Computed values

We ran RPBE on the (210) surface of BiPdS (space group P213) and found that its work function is 4.5 eV.
When Zr3Sn(1 0 1) surface (space group I-4) is calculated with r²SCAN, the surface energy is 1.6 J/m².
When Sc3P2Te (space group P63/mmc) is calculated with r²SCAN, the surface energy of the lowest termination of the easiest face is 0.90 J/m² and the work function of the lowest termination of the easiest face is 3.78 eV.
We ran a fit to the RPA's screening (on r2SCAN's bands) on Ag(C5H5N)(SCN) (space group P212121) and found that its inverse range of the screening is 1.26 Å⁻¹.
When Al2IrO6 (space group P42/mnm) is calculated with r2SCAN+rVV10, the formation energy is -2.2 eV per atom.
We ran r2SCAN, against HSE06's band edges on interstitial Ni in CaBi2O6 (space group P-31m) and found that its defect's deepest level, from the nearer band edge is 1.02 eV.
We ran a learned potential, on slabs that it relaxed and DFT didn't on Ba3La4O9 (space group R3) and found that its mean surface energy of the equilibrium shape, from slabs that a learned potential relaxed and DFT didn't is 0.97 J/m², its share of the equilibrium shape on its main form of face, from slabs that a learned potential relaxed and DFT didn't is 28 %, its flatness of the equilibrium shape, from slabs that a learned potential relaxed and DFT didn't is 1, its elongation of the equilibrium shape, from slabs that a learned potential relaxed and DFT didn't is 1.02 and its sphericity of the equilibrium shape, from slabs that a learned potential relaxed and DFT didn't is 0.954.
We ran HSE on silver zinc tin sulfide (space group I-42m) and found that its volume is 23 Å³ per atom.
When BaZn2O3 (space group Immm) is calculated with G0W0@r2SCAN, before the exciton, the calculated band gap by G0W0, before the exciton is 3.54 eV.
We ran r²SCAN on Gd3Al (space group Pm-3m) and found that its bulk modulus is 48 GPa.
We ran r2SCAN+rVV10 on Ca2IrB (space group R3m) and found that its volume is 22 Å³ per atom.
We ran r²SCAN on CeIrGe (space group Pnma) and found that its magnetic moment is 0.3 μB per atom.
We ran GGA-PBEsol on Y3Cu4Si4 (space group Immm) and found that its magnetic moment is 0.0 μB per atom.
We ran r2SCAN+rVV10 on Sn(SCN)2 (space group P-1) and found that its formation energy is 0.1 eV per atom.
When Zr5TaC6 (space group C2/m) is calculated with r2SCAN+rVV10, the formation energy is -1.0 eV per atom.
When Sr2PbO4-type cadmium orthostannate is calculated with a calculation of effective masses (r2SCAN on HSE06's structure, without spin-orbit coupling), the density-of-states mass of the electrons is 0.18 mₑ, the density-of-states mass of the holes is 8.16 mₑ, the mean hole mass is 2.96 mₑ, the electrons' least distance to the next band, among the states near their edge is 2.93 eV, the electron mass in the lightest direction is 0.18 mₑ and the electron mass in the heaviest direction is 0.20 mₑ. As measured, Cd2SnO4 (Fd-3m) has an electron mass of 0.22 m_e (film, method of four coefficients).
When NaSrSnNbO6 (space group F-43m) is calculated with r2SCAN+rVV10, the formation energy is -2.6 eV per atom.
When Sr3PdSb2 (space group Pnma) is calculated with r2SCANh, the calculated least direct gap is 0.79 eV, the calculated band gap with spin-orbit coupling is 0.75 eV, the density is 5.29 g/cm³ and the energy above competing phases is -31 meV/atom.
When V32N3 (space group P2/m) is calculated with r²SCAN, the volume is 13 Å³ per atom.
When MgIn2SnN4 (space group I-4) is calculated with r²SCAN, the formation energy is -0.3 eV per atom.
When Zn2GaO2N (space group Cmc21) is calculated with r²SCAN, the volume is 12 Å³ per atom.
When VMn (space group Pm-3m) (no spin) is calculated with r²SCAN, the formation energy is -0.1 eV per atom.
When La3Ta2N6 (space group I4/mmm) is calculated with r²SCAN, the shear modulus is 91 GPa and the Young's modulus is 231 GPa.
When SrCdO2 (space group Pnma) (carriers: electrons) is calculated with HSE06 with spin-orbit coupling where it matters, at 300 K, the density-of-states mass of the electrons in HSE06 is 0.31 mₑ.